First-principles data

r2SCAN predicts that orthorhombic CoGa2Al6 in Immm, orthorhombic has a mean atomic volume of 17.0 Å^3/atom. GFN1-xTB (tight binding) gives Ag6Au in Fmmm a mean atomic volume of 19.0 Å^3/atom. PBEsol gives tetragonal VW8 in I4/mmm, tetragonal a mean atomic volume of 15.4 Å^3/atom. HSE06 gives PbSnO3 in R3c a mean atomic volume of 13.6 Å^3/atom. When PbSnO3 (Fd-3m) is measured, the volume is 15.39 Å³/atom (diffraction). r2SCAN predicts that orthorhombic Mg2Pb3Se3Te2 in Imm2, orthorhombic has a mean atomic volume of 28.3 Å^3/atom. EAM (force field) predicts that monoclinic Fe4Pt3Pd2 in C2/m, monoclinic has a mean atomic volume of 13.1 Å^3/atom. r2SCAN predicts that RbTeS2 in P1 has a mean atomic volume of 33.4 Å^3/atom. PET-MAD-S 1.6 (machine-learned potential) gives monoclinic BeZnGe2As4 in C2, monoclinic a mean atomic volume of 21.2 Å^3/atom. HSE06 predicts that orthorhombic cesium lead bromide has a mean atomic volume of 39.5 Å^3/atom. When CsPbBr3 (Pnma) is measured, the volume is 39.83 Å³/atom (diffraction). MACE-MPA-0 (machine-learned potential) gives BaRhPt2Ga4 in R-3m a mean atomic volume of 19.8 Å^3/atom. r2SCAN predicts that monoclinic FePd8CuNi in Cm, monoclinic has a mean atomic volume of 14.2 Å^3/atom. MACE-MPA-0 (machine-learned potential) predicts that rhombohedral LaYO2 in R-3m, rhombohedral has a mean atomic volume of 21.2 Å^3/atom. PET-OMat-S (machine-learned potential) predicts that tetragonal MnPd6Sb in P4/mmm, tetragonal has a mean atomic volume of 15.8 Å^3/atom. HSE06 predicts that orthorhombic BaPb4Se5 in Immm, orthorhombic has a mean atomic volume of 30.8 Å^3/atom. PET-OMAD-S (machine-learned potential) gives hexagonal WRh3 in P6_3/mmc, hexagonal a mean atomic volume of 13.9 Å^3/atom. When WRh3 (P63/mmc) is measured, the volume is 14.00 Å³/atom (diffraction). PET-MAD-S 1.6 (machine-learned potential) gives orthorhombic CsRbInBr5 in Pmmm, orthorhombic a mean atomic volume of 39.9 Å^3/atom.